Simulation summary

crystal  space group  case  method  remark  atomic volume [A^3/atom]  experiment
tetragonal GaAl$_4$P$_4$As  I$\bar{4}$  -  DFT (PBEsol)  -  20.9  -
Zr2IrNi3Si4  P-4m2  -  DFT (PBEsol)  -  13.8  -
tetragonal Ni$_6$CuAgGa$_4$  I4/mmm  -  PET-OMat-S (machine-learned potential)  doubtful: it relaxed to a cell whose proportions differ from the given one's by over 8%  12.5  -
rhombohedral sulfur  R$\bar{3}$  at 8 GPa  rev-vdW-DF2  -  17.6  S (R-3) at ambient pressure: volume 23.56 Å³/atom (183 K, diffraction)
monoclinic LaInTeSe  Pm  -  PET-MAD-S 1.6 (machine-learned potential)  -  29.6  -
tetragonal Sr$_2$Ti$_2$Bi$_2$OF$_2$  I4/mmm  -  DFT (PBEsol)  -  19.8  -
rhombohedral TiMoSnS$_6$  R3  -  rev-vdW-DF2  -  20.5  -
tetragonal Sc$_2$AuTl  P4/mmm  -  optB88-vdW  -  21.4  -
tetragonal Sr$_2$TeSe$_2$  I4/mmm  at 4 GPa  rMS-RPBEl  -  29.1  -
orthorhombic RuCo$_3$Si$_8$  Cmmm  -  GFN1-xTB (tight binding)  -  14.4  -
orthorhombic nitrogen  Cmcm  -  HSE06+D3  -  21.3  -
rhombohedral Pb$_3$Si$_{13}$  R3m  +3% uniaxial strain along [0001]  DFT (PBEsol)  -  23.3  -
LiZrCoPb  P4/nmm  -  DFT (PBEsol)  -  16.5  -
O  P41212  -  MACE-MPA-0+D3(BJ) (machine-learned potential)  -  22.8  -
tetragonal Pt$_2$CoNiAl$_4$  P4mm  -  DFT (PBEsol)  -  12.9  -
orthorhombic In$_2$TeSe  Fmmm  -2.25% biaxial strain in the (010) plane  r2SCAN meta-GGA  -  30.3  -
tetragonal Ag$_3$YGa$_2$Se$_6$  I$\bar{4}$  -  DFT (PBEsol)  -  25.9  -
rhombohedral Rb$_3$K$_2$CuAsP  R$\bar{3}$m  R-3m order with 100% unlike pairs  DFT (PBEsol)  -  31.0  -
PdSe2  Pnnm  -  PET-OMat-S (machine-learned potential)  -  21.1  PdSe2 (Pbca): volume 21.20 Å³/atom (diffraction)
orthorhombic MgY$_2$Se$_4$  Ama2  -  r2SCAN meta-GGA  -  33.2  -
KLiNb2O6  Amm2  -  r2SCAN meta-GGA  -  12.7  -
Ag2GeS3  Cmc21  +2.4% biaxial strain in the (100) plane  r2SCAN meta-GGA  -  22.6  unstrained Ag2GeS3 (Cmc21): volume 22.06 Å³/atom (diffraction)
tetragonal MgCuSTe  P4/mmm  -  HSE12s  -  20.0  -
triclinic CH$_8$N$_4$O$_4$S  P$\bar{1}$  -  r2SCAN+D3(BJ)  -  8.6  -